{"formula": "(1 0 0)-oriented YTaIr2Sb2 surface", "sg": "Pmn21", "case": "film thickness 11.2 Å", "xc": "SCAN+rVV10", "WF [eV]": 4.15}
{"formula": "ε-FeSi-type NiSi", "case": "Sn_Ni center, site fraction 1/16", "xc": "GGA-PBEsol", "electronic DOS in a window of about ±0.4 eV centered on the Fermi energy [states/eV per atom]": 0.358}
{"formula": "WMoGeSi3", "sg": "Cmcm", "case": "(010) surface, 4.0 Å film", "xc": "r²SCAN", "calculated band gap E_g [eV]": 0.00}
{"formula": "Pt8In", "sg": "I4/mmm", "xc": "HISS", "mean atomic volume [A^3/atom]": 15.4}
{"formula": "HfZrCl4Br4", "sg": "P2", "xc": "r2SCAN+D3(BJ)", "remark": "doubtful: two programs disagree under rev-vdW-DF2", "lattice parameter b [angstrom]": 7.936}
{"formula": "Zr6C4NO", "sg": "C2/m", "xc": "HISS", "mean atomic volume [A^3/atom]": 12.5}
{"formula": "inverse perovskite Ba3PbO", "xc": "HSE", "mean atomic volume [A^3/atom]": 33.0, "measured": "volume = 32.54 Å³/atom (diffraction)"}
{"formula": "Mg2LaAg", "sg": "F-43m", "case": "Al_Mg center (next to 4 Ag and 4 Mg), site fraction 1/16", "xc": "r²SCAN", "electronic DOS in a window of about ±0.4 eV centered on the Fermi energy [states/eV per atom]": 0.498}
{"formula": "(1 0 0)-oriented YRu2Ge2 surface", "sg": "I4/mmm", "case": "film thickness 4.2 Å", "xc": "r²SCAN", "WF [eV]": 4.47}
{"formula": "In2Cu2Hf3Se8", "sg": "P-1", "case": "As_Se center (site 3 of 4), site fraction 1/16", "xc": "HSE", "calculated largest energy gap near the Fermi level [eV]": 0.585, "calculated energy gap between occupied and unoccupied states [eV]": 0.000}
{"formula": "Ni5Si", "sg": "Cmmm", "case": "N_i^× center, 36-atom supercell", "xc": "GGA-PBEsol", "remark": "doubtful", "total magnetization of the cell [μ_B]": 0.001}
{"formula": "Ta2RhAl3", "sg": "P63/mmc", "case": "Hf_Ta center, site fraction 1/12", "xc": "LDA", "electronic DOS in a window of about ±0.4 eV centered on the Fermi energy [states/eV per atom]": 0.630}
{"formula": "RhPtGe2", "sg": "Pmn21", "xc": "GGA-PBEsol", "electronic DOS in a window of about ±0.2 eV centered on the Fermi energy [states/eV per atom]": 0.185}
{"formula": "Cr3Ni5", "sg": "Cmmm", "case": "Vac_Cr^× center (next to 2 Cr and 10 Ni), 32-atom host supercell, Ni-rich regime", "xc": "GGA-PBEsol", "remark": "doubtful", "formation enthalpy [eV]": 1.68}
{"formula": "(1 0 0)-oriented VMn2Al5 surface", "sg": "I4/mmm", "case": "film thickness 9.5 Å", "xc": "r²SCAN", "remark": "doubtful: it includes the strain energy of another functional's geometry", "E_surf [J m-2]": 1.73}
{"formula": "SnZnS2", "sg": "Cm", "case": "2D slab, 2 layers thick", "xc": "r2SCAN+D3(BJ)-ATM+SOC", "remark": "doubtful", "electron affinity χ [eV]": 4.09}
{"formula": "CdZn3O4", "sg": "R-3m", "xc": "r2SCAN+rVV10", "calculated largest energy gap near the Fermi level [eV]": 0.934, "calculated energy gap between occupied and unoccupied states [eV]": 0.934, "measured": "CdZn3O4 (alloy, P63mc): band gap = 2.46 eV (film, near-band-edge luminescence)"}
{"formula": "Ga5AlP4As2", "sg": "Cm", "xc": "PET-OMat-S (machine-learned potential)", "remark": "without LO-TO splitting", "highest Γ-point phonon frequency [cm^-1]": 414}
{"formula": "Ga", "sg": "Cmcm", "xc": "SOGGA", "electronic DOS in a window of about ±0.4 eV centered on the Fermi energy [states/eV per atom]": 0.356}
{"formula": "Sc3Ir2NiSn3", "sg": "P31m", "case": "neutral Sn-on-Ir antisite, 27-atom cell", "xc": "BEEF-vdW", "electronic DOS in a window of about ±0.4 eV centered on the Fermi energy [states/eV per atom]": 0.385}
{"formula": "Pd3Ni7", "sg": "C2/m", "case": "Vac_Pd^× center (next to 10 Ni and 2 Pd), 30-atom supercell", "xc": "r²SCAN", "electronic DOS in a window of about ±0.4 eV centered on the Fermi energy [states/eV per atom]": 1.096, "spin polarization near the Fermi level [%]": -74.22, "highest spin moment of any atom [μ_B]": 0.875}
{"formula": "LaZnGe", "sg": "Cmcm", "xc": "HSE", "calculated band gap E_g [eV]": 0.00}
{"formula": "Ir8Pt", "sg": "I4/mmm", "case": "Vac_Ir^× center (next to 11 Ir and 1 Pt), 27-atom host supercell, Ir-rich regime", "xc": "vdW-DF2", "remark": "doubtful: it includes the strain energy of another functional's geometry", "formation enthalpy [eV]": 0.00}
{"formula": "A15 Nb3Si", "sg": "Pm-3n", "xc": "r²SCAN", "a [angstrom]": 5.099, "measured": "a = 5.091 Å (A15)"}